First-principles data

Q: What does PET-OMat-S (machine-learned potential) give for MnCu7Sb4 in Amm2 (+1% uniaxial strain along [001])?
A: The energy relative to the unstrained cell is 0.539 meV/atom and the uniaxial stress, positive in tension is 1.037 GPa.

Task: estimate the DFT-LDA result for trigonal ordered Ge0.875Si0.125C in P3m1, No. 156 (+1.6% biaxial strain in the (0001) plane).
Answer: density of states within about 0.4 eV of the Fermi level 0.172 states/eV per atom

Q: What does DFT (PBEsol) give for cubic Pt3Al in Pm-3m, No. 221?
A: The density is 17.50 g/cm³, the mean distance to the nearest neighbour is 2.738 Å, the lattice constant a is 3.873 Å and the shortest distance from Pt to another atom is 2.738 Å.
As measured, it has a = 3.877 Å (L1_2). As measured, Pt3Al (phase not stated) has a density of 17.453 g/cm³ (X-ray).

Task: estimate the MACE-MPA-0 (machine-learned potential) result for orthorhombic CoFe in Cmmm, No. 65.
Answer: volume 11.6 Å³ per atom
Experimentally, CoFe (Pm-3m) has a volume of 11.66 Å³/atom (diffraction).

Q: What does MACE-MPA-0 (machine-learned potential) give for rhombohedral ordered InP0.5Sb0.5 in R3m, No. 160 (at 8 GPa)?
A: The volume is 27.5 Å³ per atom.

Task: estimate the r2SCAN meta-GGA result for trigonal ScGe2GaTe5 in P3m1, No. 156 (-1% biaxial strain in the (0001) plane).
Answer: calculated band gap 0.00 eV

Task: estimate the PBE+D3 result for SnSi3O8 in Imm2.
Answer: mean electron effective mass 0.36 electron masses

Q: What does r2SCAN meta-GGA give for B20 cobalt monosilicide in P2_13, No. 198?
A: The longitudinal speed of sound in a polycrystal is 7.868 km/s, the transverse speed of sound in a polycrystal is 4.404 km/s and the elastic Debye temperature is 666.0 K.
As measured, CoSi (P213) has a Debye temperature of 625 K (B20, from elastic constants).

Task: estimate the DFT (PBE) result for a sheet of NaBiCl4.
Answer: calculated band gap 2.88 eV

Q: What does GW (G₀W₀@PBE) give for HfGe2TiO8 in C2/m (+2% biaxial strain in the (010) plane)?
A: The calculated smallest direct gap is 3.095 eV.

Task: estimate the DFT-LDA result for orthorhombic SnSi5 in Cmc2_1, No. 36.
Answer: volume 22.9 Å³ per atom

Task: estimate the GFN1-xTB (tight binding) result for α-trisilicon tetranitride (+2.4% biaxial strain in the (0001) plane).
Answer: energy relative to the unstrained cell 14.05 meV/atom and mean in-plane stress, positive in tension 8.151 GPa

Task: estimate the DFT (PBE) result for trigonal GdLuO3 in P3m1, No. 156.
Answer: net magnetic moment 1.40 μB per atom

Q: What does PET-MAD-S 1.6 (machine-learned potential) give for trigonal InGa4AlAs6 in P3m1, No. 156?
A: The bulk modulus is 63 GPa.

Task: estimate the DFT (PBEsol) result for tetragonal Ru4GeP in P4mm, No. 99.
Answer: volume 13.9 Å³ per atom

Q: What does DFT (PBE) give for hexagonal Sr2Cu5Cd5 in P-6m2, No. 187 (remark: doubtful)?
A: The volume is 21.2 Å³ per atom.

Task: estimate the r2SCAN meta-GGA result for B2 cobalt monoaluminide in Pm-3m, No. 221.
Answer: lattice constant a 2.821 Å, density 6.354 g/cm³, mean distance to the nearest neighbour 2.443 Å, shortest distance from Al to its first shell of neighbours 2.443 Å and longest distance from Al to its first shell of neighbours 2.443 Å
In experiments on it, a = 2.864 Å (β, CsCl type) and the density is 6.04 g/cm³ (given as specific gravity).

Q: What does DFT (PBE) give for ZrTaGe2 in Pmm2 (-1.6% uniaxial strain along [010])?
A: The volume is 18.3 Å³ per atom.

Q: What does DFT (PBEsol) give for orthorhombic Fe2PtNi in Pmmm, No. 47?
A: The net magnetic moment is 1.61 μB per atom.

Q: What does WC give for rhombohedral ordered Ga0.5Al0.5N in R-3m, No. 166?
A: The formation energy is -0.73 eV per atom.

Q: What does DFT (PBEsol) give for GeO2 in Pccn?
A: The hole mass (harmonic mean over directions) is 2.714 m_e.

Q: What does DFT (PBEsol) give for orthorhombic AlNbO4 (aluminum orthoniobate) in Pbcn, No. 60 (+1.2% biaxial strain in the (001) plane)?
A: The volume is 10.2 Å³ per atom.

Task: estimate the DFT (PBEsol) result for hexagonal MgGa2C2 in P-6m2, No. 187.
Answer: volume 13.4 Å³ per atom

Task: estimate the DFT-LDA result for a sheet of Ge2PBr.
Answer: ionization potential 5.73 eV

Q: What does PBE+D3(BJ) give for wurtzite gallium mononitride?
A: The volume is 11.7 Å³ per atom.
In the lab, it shows a volume of 11.52 Å³/atom (diffraction).

Q: What does DFT (PBEsol) give for a sheet of HfTaS2Te2?
A: The calculated band gap is 0.00 eV.

Task: estimate the DFT (PBEsol) result for tetragonal PdAg3 in I4/mmm, No. 139 (-1.5% uniaxial strain along [001]).
Answer: density of states within about 0.2 eV of the Fermi level 0.289 states/eV per atom and mean Fermi velocity 9.999 10⁵ m/s

Q: What does DFT (PBEsol) give for monoclinic AlBP2 in C2/m, No. 12 (at 4 GPa)?
A: The density of states within about 0.2 eV of the Fermi level is 0.240 states/eV per atom.

Q: What does DFT (PBEsol) give for a sheet of GeS (germanium(II) sulfide) (remark: doubtful: it relaxed to a cell whose proportions differ from the given one's by over 8%)?
A: The electron affinity is 3.32 eV.

Task: estimate the DFT (PBEsol) result for rock-salt tantalum(IV) carbide (+3% uniaxial strain along [001], other dimensions held).
Answer: calculated band gap 0.00 eV

Task: estimate the PBE+D3(BJ) result for Sn4S7Se in Cm (+1.5% biaxial strain in the (100) plane).
Answer: volume 23.3 Å³ per atom

Task: estimate the DFT (PBEsol) result for L10 NiFe in P4/mmm, No. 123 (+3% biaxial strain in the (100) plane).
Answer: lowest optical phonon at the zone centre (negative if imaginary) 188.1 cm⁻¹